{"compound": "TiVO₄", "space_group": "Cmmm", "system": "neutral B at an interstitial site, 24-atom supercell", "method": "r²SCAN", "density of states within about 0.4 eV of the Fermi level [states/eV per atom]": 0.269, "spin polarisation near the Fermi level [%]": 93.67, "net spin moment of the cell [μB]": 7, "largest spin moment on one atom [μB]": 1.221}
{"compound": "SnGe2", "space_group": "P-3m1", "method": "r2SCAN+rVV10", "remark": "doubtful", "density of states within about 0.4 eV of the Fermi level [states/eV per atom]": 0.064}
{"compound": "Li₇Pb₂", "space_group": "Cmmm", "method": "r2SCAN+rVV10", "density of states within about 0.4 eV of the Fermi level [states/eV per atom]": 0.172}
{"compound": "NiSi2", "space_group": "I4/mcm", "system": "under +0.8% of biaxial strain in the (001) plane", "method": "GGA-PBEsol", "density of states within about 0.4 eV of the Fermi level [states/eV per atom]": 0.312}
{"compound": "Sc₂AlRu₃", "space_group": "P3̄m1", "method": "GGA-PBE", "density of states within about 0.4 eV of the Fermi level [states/eV per atom]": 0.862, "shear modulus (Hill average) [GPa]": 62.55, "Young's modulus (Hill average) [GPa]": 165.9, "highest zone-centre vibration of the computed cell [cm⁻¹]": 276.1, "Drude plasma energy (mean over directions) [eV]": 4.528, "Drude plasma energy (in the basal plane) [eV]": 4.538}
{"compound": "V₃Co₂NiSi₃", "space_group": "P3m1", "system": "Zn-on-Ni substitution, 1-in-4 replacement", "method": "r²SCAN", "density of states within about 0.4 eV of the Fermi level [states/eV per atom]": 0.377, "spin polarisation near the Fermi level [%]": 43.75, "net spin moment of the cell [μB]": 6.038, "largest spin moment on one atom [μB]": 1.326}
{"compound": "TaMoS₂Se₂", "space_group": "P3m1", "method": "vdW-DF-cx", "remark": "doubtful", "density of states within about 0.4 eV of the Fermi level [states/eV per atom]": 0.355}
{"compound": "ZnGePAs", "space_group": "R3m", "method": "LDA", "density of states within about 0.4 eV of the Fermi level [states/eV per atom]": 0.230}
{"compound": "CSi₃", "space_group": "C2/m", "method": "SCAN", "density of states within about 0.4 eV of the Fermi level [states/eV per atom]": 0.114}
{"compound": "MnIrSi", "space_group": "Pnma", "method": "r2SCAN+rVV10", "density of states within about 0.4 eV of the Fermi level [states/eV per atom]": 0.323, "spin polarisation near the Fermi level [%]": -13.66, "largest spin moment on one atom [μB]": 3.599, "experiment": "ordered moment = 3.8 μB (for Mn, non-collinear cycloidal magnetic structure, neutron scattering)"}
{"compound": "L12 Fe₃Pt", "method": "TPSS", "density of states within about 0.4 eV of the Fermi level [states/eV per atom]": 1.107, "spin polarisation near the Fermi level [%]": -44.18, "largest spin moment on one atom [μB]": 2.687, "experiment": "ordered moment = 2.7 μB (for Fe)"}
{"compound": "rutile CrO2", "space_group": "P42/mnm", "system": "neutral Cr vacancy, 24-atom cell", "method": "GGA-PBEsol", "density of states within about 0.4 eV of the Fermi level [states/eV per atom]": 0.379, "spin polarisation near the Fermi level [%]": 77.49, "net spin moment of the cell [μB]": 9.999, "largest spin moment on one atom [μB]": 1.453}